Simulation summary

TPSSh gives S substituting for Te (site 1 of 2) in Be4SeTe3 in P-4m2 (1 in 24) a calculated largest energy gap near the Fermi level of 2.537 eV and a calculated E_LUMO − E_HOMO of 2.537 eV.
HSE06+D3(BJ) gives triclinic Hf2Zr2S3Se5 in P1 a calculated largest energy gap near the Fermi level of 0.990 eV and a calculated E_LUMO − E_HOMO of 0.990 eV.
sX-LDA gives a neutral H interstitial in RbCuCl3 in C2/c (40-atom cell) (remark: doubtful) a calculated largest energy gap near the Fermi level of 1.482 eV, a calculated E_LUMO − E_HOMO of 1.482 eV, a net spin magnetisation per cell of 5 μ_B and a largest on-site spin moment of 0.785 μ_B.
DSH predicts that chalcopyrite silver gallium telluride has a calculated largest energy gap near the Fermi level of 1.484 eV and a calculated E_LUMO − E_HOMO of 1.484 eV. Measurements on it find a band gap of 1.32 eV.